With DFT-r2SCAN, we obtain for MgSe$_8$Zn$_7$ (space group F$\bar{4}$3m, #216) a formation energy of -0.92 eV/atom. With r2SCAN+U+rVV10, we obtain for Br$_7$CsMo$_2$ (space group I4$_1$/amd, #141) a highest magnetic moment on any atom of 2.21 μ_B, a μ$_{0M}$ of 0.00 T and an energy change from FM to the most stable non-FM ordering of -27 meV per magnetic atom. Calculations on AlSiNSeF₂ (space group Cc, No. 9) with r2SCAN+rVV10 yield a volume per atom of 14.9 Å³/atom. Calculations on Bi2Tc2O7 (space group Fd-3m) with DFT-HSE06 yield a calculated bandgap energy of 2.15 eV. Calculations on GdO$_4$Zr (space group P1, #1) with DFT-r2SCAN (remark: the magnetic order is undecided) yield a net magnetization of 0.22 μB per atom. With BEEF-vdW, we obtain for La2Sn2Te (space group I4/mmm) a formation energy of -1.01 eV/atom. Calculations on Co$_3$In$_2$RhTi$_2$ (space group P$\bar{4}$m2, #115) with DFT-r2SCAN yield a volume per atom of 14.5 Å³/atom. Calculations on wurtzite CdTe (space group P63mc) with HSE06 with spin-orbit coupling yield a HSE06 direct–fundamental gap difference including SOC of 0.00 eV and a HSE06 energy gap without minus with spin-orbit interaction of 0.30 eV. With r2SCAN+DMFT at 600 K with a fixed double counting, paramagnetic, we obtain for Al$_{10}$Co$_3$Fe$_7$ (space group P2/m, #10) (double counting: fixed, bands: r2scan, kelvin: 600) a paramagnetic DMFT band gap of 0.0 eV, a largest screened local moment along one axis from paramagnetic DMFT of 0.45 μ_B and a largest instantaneous local magnetic moment along one axis from DMFT of 1.64 μ_B. With r2SCAN+rVV10, we obtain for Ni$_4$P$_3$Ti$_2$ (space group Pm, #6) a density ρ of 6.58 g/cm³, an energy above the convex hull of competing phases of 8 meV per atom, a cohesive energy E$_c$ of 5.40 eV/atom and a Fermi-level density of states of 0.51 per eV per atom. With DFT-r2SCAN, we obtain for a Cu$_2$S$_3$Y$_2$(0001) slab (space group R$\bar{3}$m, #166) a surface energy of 0.26 J m⁻². Calculations on As$_3$BTi$_5$ (space group P6$_3$/mcm, #193) with revTPSS yield a calculated bandgap energy of 0.00 eV. With r2SCAN+rVV10, we obtain for an AgCd$_2$Te$_3$Tl(20$\bar{2}$3) slab (space group P6$_3$/mmc, #194) (remark: perhaps lowered by a distortion) a surface energy of 0.30 J m⁻². With DFT-r2SCAN, we obtain for a CoMg$_4$Ni(311) slab (space group F$\bar{4}$3m, #216) a surface energy of 1.10 J m⁻². Calculations on AgCoBr3 (space group R3c) with DFT-HSE06 yield a calculated bandgap energy of 3.10 eV. With DFT-r2SCAN, we obtain for CdTe$_4$Ti$_2$ (space group Fd$\bar{3}$m, #227) a formation energy of -0.73 eV/atom. Calculations on Ba$_4$FMn$_2$O$_{10}$SbSc (space group I4$_1$md, #109) with DFT-r2SCAN yield a highest magnetic moment on any atom of 3.83 μ_B, a μ$_{0M}$ of 0.00 T and an energy change from FM to the most stable non-FM ordering of -21 meV per magnetic atom. Calculations on Li3LaAs2 (space group P-3m1) with r2SCAN+rVV10 yield a volume per atom of 19.1 Å³/atom. Calculations on CrMoF7 (space group P21) with r2SCAN+U+rVV10 yield a net magnetization of 0.00 μB per atom. With DFT-r2SCAN, we obtain for InO$_3$W (space group Pm$\bar{3}$m, #221) a density ρ of 9.17 g/cm³, an energy above the convex hull of competing phases of 213 meV per atom, a cohesive energy E$_c$ of 5.45 eV/atom and a Fermi-level density of states of 0.22 per eV per atom. Calculations on Al$_2$S$_5$Zr (space group C2/m, #12) with r2SCAN+rVV10 yield a formation energy of -1.43 eV/atom. With DFT-r2SCAN, we obtain for CaS$_4$Sc$_2$ (space group Pnma, #62) a volume per atom of 20.8 Å³/atom. Measurements on it find a volume of 20.63 Å³/atom (diffraction). With r2SCAN+U, we obtain for Mg$_7$MnO$_{10}$V$_2$ (space group C2/m, #12) a net magnetization of 0.00 μB per atom. Calculations on ScPdAs (space group F-43m) with DFT-r2SCAN yield a density ρ of 6.64 g/cm³, an energy above the convex hull of competing phases of 70 meV per atom and a cohesive energy E$_c$ of 4.81 eV/atom. Calculations on Ca$_6$HgO$_8$ (space group Fm$\bar{3}$m, #225) with DFT-r2SCAN yield a net magnetization of 0.00 μB per atom. With DFT-r2SCAN, we obtain for As$_4$La$_2$Sr$_3$ (space group Pnma, #62) a formation energy of -1.48 eV/atom. With DFT-PBEsol, we obtain for Hf2Fe2BeSiH2 (space group C2/m) (remark: the magnetic order is undecided) a highest magnetic moment on any atom of 0.83 μ_B, a μ$_{0M}$ of 0.27 T, an abs(P(E$_F$)) of 13 % and an energy change from FM to the most stable non-FM ordering of 1 meV per magnetic atom. With DFT-r2SCAN, we obtain for a Fe$_2$Pd$_3$Sn$_4$Ti$_4$(103) slab (space group P4$_2$/nmc, #137) a vacuum work function of 4.06 eV. With r2SCAN+U, we obtain for Fe$_2$O$_7$Si$_2$ (space group Aea2, #41) a highest magnetic moment on any atom of 3.70 μ_B, a μ$_{0M}$ of 0.00 T and an energy change from FM to the most stable non-FM ordering of -190 meV per magnetic atom. Calculations on LaGaO3 (space group P21/m) with DFT-r2SCAN yield a density ρ of 5.80 g/cm³ and a cohesive energy E$_c$ of 5.98 eV/atom. In experiments on LaGaO3 (perovskite, Pnma), the density is 7.208 g/cm³ (from unit-cell volume). With SCAN, we obtain for BaSi$_2$Sr$_3$ (space group Pmn2$_1$, #31) a formation energy of -0.42 eV/atom. With DFT-r2SCAN, we obtain for B$_{12}$Co$_2$Ti$_3$V$_2$ (space group Immm, #71) a shear modulus μ of 239 GPa and an elastic modulus of 559 GPa.